Crystal & Space group & Case & measured & Functional & Remark & Result \\
\hline
cubic barium titanate & - & under uniaxial strain of +1% in the [001] direction & BaTiO3 (P4mm): electron mass 6.5 m_e (n-type) & DFT (PBE) & - & mean electron effective mass 0.62 m_e \\
YSc2Al3N6 (yttrium scandium aluminum nitride) & C2/m & (001)-plane biaxial strain: +1% & - & DFT (PBEsol) & - & lattice constant a 5.338 Å; lattice constant b 9.525 Å; lattice constant c 5.240 Å; density 4.480 g/cm³; mean distance to the nearest neighbour 2.055 Å; shortest distance from Y to its first shell of neighbours 2.293 Å \\
MoCo intermetallic & R-3m & - & - & DFT (PBE) & not the ground state & volume 13.3 Å³/atom \\
Li2PdO2 & Immm & +2% biaxial strain in the (100) plane & - & PET-OMat-S (machine-learned potential) & without LO-TO splitting & highest zone-center phonon frequency 540 cm-1 \\
NbS2 & P63/mmc & - & - & GFN1-xTB (tight binding) & - & volume 15.6 Å³/atom \\
LaFeO3 (lanthanum ferrite) & Pnma & (010)-plane biaxial strain: +1.5% & unstrained LaFeO3 (Pnma): ordered moment 4 μB (for Fe, 290 K, neutron powder diffraction) & DFT (PBEsol) & - & density of states within about 0.4 eV of the Fermi level 0.544 states/eV per atom; spin polarisation near the Fermi level -60.38 %; largest spin moment on one atom 2.604 μB; mean in-plane stress, positive in tension 4.454 GPa \\
InAlSb2 (indium aluminum antimonide) & Cm & (100)-plane biaxial strain: -0.5% & - & r2SCAN meta-GGA & - & density of states within about 0.2 eV of the Fermi level 0.402 states/eV per atom \\
CoAg intermetallic & P-6m2 & - & - & r2SCAN meta-GGA & doubtful: it includes the strain energy of another functional's geometry & formation energy 0.41 eV/atom \\